Calculated properties

Formula  Space group  Case  Method  Remark  Result  expt.
calcite-type cadmium carbonate  -  -  DFT-r2SCAN  -  calculated density 4.944 g/cm^3; ⟨dNN⟩ 1.494 Å; a 4.963 Å; cell parameter along the c axis 16.29 Å; mean bond length between the Cd site and its 6 nearest neighbours 2.305 Å  density = 5.0265 g/cm³ (calcite type (otavite), 299 K, X-ray diffraction), a = 4.92, c = 16.298 Å (calcite type (otavite), 299 K, X-ray diffraction)
HfSiC2  P63mc  -  DFT-PBE  -  lowest zone-center optical phonon frequency (negative if imaginary) 18.69 1/cm  -
Hf₃Zr₂TiN₆  Cm  -  DFT-PBE  -  theoretical energy band gap 0.00 eV  -
W4MnFeB4  P4/m  -  SevenNet-l3i5 (machine-learned potential)  -  elastic modulus C44 171.2 GPa  -
WMoS2Se2  P3m1  -  optB88-vdW  -  theoretical energy band gap 0.75 eV  WMoS2Se2 (alloy, P63/mmc): optical gap = 1.74 eV (nanostructure, UV-Vis absorbance)
YRuBi  F4̄3m  -  DFT-PBEsol  -  bulk modulus B0 101 GPa  -
indium(III) iodide  P2₁/c  (001) biaxial strain, ε = +3%  PET-MAD-S 1.6+D3(BJ) (machine-learned potential)  -  strain energy per atom 2.854 meV per atom; half-trace of the in-plane stress tensor (compression negative) 0.322 GPa  -
HfZr2TiSe8  P-42m  -  PBEsol+U  doubtful  reciprocal of the direction-averaged inverse hole effective mass 0.143 m₀  -
WSnSe₄  P6̄m2  -  DFT (LDA)  without LO-TO splitting  highest optical phonon frequency at Γ 277 1/cm  -
MoSeTe  P6̄m2  (0001) biaxial strain, ε = -2%  rev-vdW-DF2  -  average volume per atom 22.1 Å3/atom  -
PdPt3Se3Te  Pm  -  DFT-PBEsol  -  lowest zone-center optical phonon frequency (negative if imaginary) 20.49 1/cm  -
ordered InSe₀.₅S₀.₅  P3m1  -  r2SCAN+D3(BJ)  -  average volume per atom 28.0 Å3/atom  -
VSn₂S₆  -  2D sheet  DFT-PBEsol  -  magnetic moment per atom 0.11 Bohr magnetons per atom  -
fluorite cadmium fluoride  Fm3̄m  keeping the CaF₂ lattice  DFT-PBEsol  -  theoretical energy band gap 2.80 eV  unstrained CdF2 (Fm-3m): band gap = 8.0 eV (approximate value)
ordered InTe₀.₅S₀.₅  R3̄m  at 1 GPa  DFT-PBE  -  a 4.222 Å; cell parameter along the c axis 20.50 Å; calculated density 6.126 g/cm^3; ⟨dNN⟩ 2.929 Å; minimum distance from Te to its nearest neighbors 3.083 Å; longest Te bond length in the first coordination shell 3.083 Å  -
KNbO3  Pm-3m  +1.5% shear strain between [001] and [110]  DFT-PBEsol  -  strain energy per atom 0.846 meV per atom; shear stress τ 1.418 GPa  -